Measurements on SrCl2 (Fm-3m) find a volume of 28.23 Å³/atom (diffraction). Within r2SCAN+rVV10, cubic strontium chloride is found to have an atomic volume of 28.0 Å3/atom.

Within DFT-r2SCAN, Sc3PtCu2 [P-3m1] is found to have an atomic volume of 17.2 Å3/atom.

Within DFT-r2SCAN, Ho8Cu8CdPb7 [Fmm2, no. 42] (no spin) is found to have an atomic volume of 21.9 Å3/atom.

Within DFT-r2SCAN, Ca3AuSn3 [Imm2, no. 44] is found to have an atomic volume of 29.1 Å3/atom.

In the lab, ScZn (Pm-3m) shows a volume of 18.80 Å³/atom (diffraction). CsCl-type ScZn was studied in r2SCAN+rVV10, where its atomic volume equals 18.3 Å3/atom.

Experiment gives ZrO2 (P21/c) a volume of 11.70 Å³/atom (diffraction). Within DFT-r2SCAN, anatase-type ZrO2 [I41/amd] is found to have an atomic volume of 14.4 Å3/atom.

Experimentally, NaCuTe (P4/nmm) has a volume of 22.73 Å³/atom (diffraction). NaCuTe [P4/nmm, no. 129] was studied in r2SCAN+rVV10, where its atomic volume equals 22.1 Å3/atom.

CdPd3P16F48 [F-43m, no. 216] was studied in r2SCAN+rVV10, where its atomic volume equals 16.1 Å3/atom.

Zr3Ag4 [I4/mmm, no. 139] was studied in DFT-r2SCAN, where its atomic volume equals 19.5 Å3/atom.

Y2AgTe [R-3m] was studied in r2SCAN+rVV10, where its atomic volume equals 27.8 Å3/atom.

Within DFT-r2SCAN, GdPdIn [Pnma, no. 62] is found to have an atomic volume of 22.2 Å3/atom.

potassium metatitanate [Cmcm, no. 63] was studied in DFT-HSE06, where its atomic volume equals 16.0 Å3/atom.